scandium aluminate perovskite; r2SCAN+rVV10; bulk modulus: 233 GPa [measured: bulk modulus 232 GPa (orthorhombic perovskite, 298 K)]
orthorhombic aluminum oxyhydroxide (AlO(OH)) in Pmn21, #31; BEEF-vdW, Reuss's bound, as under hydrostatic pressure; bulk modulus: 125 GPa [measured: bulk modulus 152 GPa (powder, static compression)]
cubic rubidium calcium fluoride; rVV10; bulk modulus: 54 GPa [measured: bulk modulus 50.33 GPa (cubic perovskite, 298 K, adiabatic, from single-crystal elastic constants, ultrasonic pulse)]
cubic Ca3Fe2Si3O12 in Ia-3d, #230; AM05; bulk modulus: 141 GPa [measured: bulk modulus 159 GPa (andradite, single crystal, isothermal, static compression)]
hcp zinc in P63/mmc, #194; MS2; bulk modulus: 87 GPa [measured: bulk modulus 72 GPa (293 K)]
tetragonal holmium phosphate (HoPO4) in I41/amd, #141; revTPSS, Reuss's bound, as under hydrostatic pressure; bulk modulus: 141 GPa [measured: bulk modulus 152 GPa (zircon, single crystal, 300 K, high-pressure single-crystal XRD)]
m-zirconia; revPBE+D3, Reuss's bound, as under hydrostatic pressure; bulk modulus: 131 GPa [measured: bulk modulus 210 GPa (ZrO2 type, 7-coordinated)]
LuMnO3 in P63cm; RPBE; bulk modulus: 145 GPa
spinel tin nitride in Fd-3m, #227; PBE0; bulk modulus: 199 GPa [measured: bulk modulus 149 GPa (γ, spinel, equation of state)]
sylvanite AgAuTe4; HSEsol; bulk modulus: 38 GPa [measured: bulk modulus 41.1 GPa (low-pressure monoclinic P2/c, single crystal, 300 K, high-pressure XRD)]
ReO3-type scandium fluoride; HSE06; bulk modulus: 97 GPa [measured: bulk modulus 60 GPa (powder, high-pressure diffraction in silicone oil)]
hexagonal Cs2W3O9(TeO3) in P63, #173; r2SCANh; bulk modulus: 58 GPa
diamond-cubic germanium in Fd-3m, #227; LAK; bulk modulus: 62 GPa [measured: bulk modulus 75.8 GPa]
perovskite sodium manganese trifluoride; vdW-DF3-opt2; bulk modulus: 65 GPa
chalcopyrite AgGaS2 in I-42d; r²SCAN; bulk modulus: 68 GPa [measured: bulk modulus 60 GPa (give or take 8, by high-pressure x-ray diffraction)]
bertrandite (Be4Si2O7(OH)2); PET-OMat, Reuss's bound at 300 K, on a structure that the potential relaxed and DFT didn't; bulk modulus: 73 GPa [measured: bulk modulus 70 GPa (bertrandite, single crystal, isothermal, static compression)]